Simulation summary

CsK<sub>2</sub>PbCl<sub>5</sub> (Immm, #71)
functional: r²SCAN+rVV10
cell volume per atom: 35.0 Å³/atom

La<sub>3</sub>Si (Cmcm, #63)
functional: DFT (r2SCAN)
cell volume per atom: 32.8 Å³/atom

CuAsCl (R-3m)
functional: r²SCAN+rVV10
cell volume per atom: 20.6 Å³/atom

CuAl (P4/mmm)
functional: DFT (r2SCAN)
cell volume per atom: 13.0 Å³/atom
experiment: CuAl (C2/m): volume = 14.03 Å³/atom (diffraction)

Mg<sub>4</sub>AlSn (P4/mmm, #123)
functional: DFT (r2SCAN)
cell volume per atom: 25.1 Å³/atom

HfMn<sub>6</sub>Co<sub>6</sub> (Immm, #71)
functional: DFT (r2SCAN)
cell volume per atom: 13.2 Å³/atom

KLiPuBr<sub>6</sub> (P-31c, #163)
functional: r²SCAN+U
cell volume per atom: 35.1 Å³/atom

AgCu<sub>2</sub>F<sub>5</sub> (Cmcm, #63)
functional: DFT (r2SCAN)
cell volume per atom: 12.8 Å³/atom

Cs2PbICl3 (I4mm)
functional: r²SCAN+rVV10
cell volume per atom: 41.0 Å³/atom

NaAgTiBr<sub>6</sub> (P312, #149)
functional: r²SCAN+rVV10
cell volume per atom: 28.2 Å³/atom

BaSr<sub>2</sub>CrF<sub>8</sub> (P-1, #2)
functional: r²SCAN+U
cell volume per atom: 16.5 Å³/atom

Hf<sub>2</sub>ZrCu (P4/mmm, #123)
functional: DFT (r2SCAN)
cell volume per atom: 19.7 Å³/atom